Computed values

Q: What does r2SCAN meta-GGA give for Nb₁₁Ta (Immm, no. 71) (-0.5% biaxial strain in the (010) plane)?
A: The volume is 18 Å³/atom.

Task: estimate the GGA-PBEsol result for PdSn (Pnma) (-0.75% uniaxial strain along [100]).
Answer: volume 19 Å³/atom
In experiments on unstrained PdSn (Pnma), the volume is 18.74 Å³/atom (diffraction).

Task: estimate the r2SCAN meta-GGA result for GeRh₄TiZn₂ (P4/mmm, no. 123).
Answer: calculated band gap 0.0 eV

Q: What does HSE06 hybrid DFT give for Al₃Ni₂Ru (P3̄m1, no. 164)?
A: The calculated band gap is 0.0 eV.

Q: What does GGA-PBEsol give for Au₅Cu (P2/m, no. 10)?
A: The formation energy is 0.0 eV/atom.

Q: What does r2SCAN meta-GGA give for InNb₆Ti (Amm2, no. 38)?
A: The density of states within about 0.2 eV of the Fermi level is 0.904 states/eV per atom.

Task: estimate the r2SCAN meta-GGA result for BaGe₂ (I4/mmm, no. 139).
Answer: volume 26 Å³/atom
Measurements on BaGe2 (I41/amd) find a volume of 27.76 Å³/atom (diffraction).

Task: estimate the r2SCAN meta-GGA result for ordered AlAs₀.₄Sb₀.₆ (R3̄m, no. 166).
Answer: formation energy -0.1 eV/atom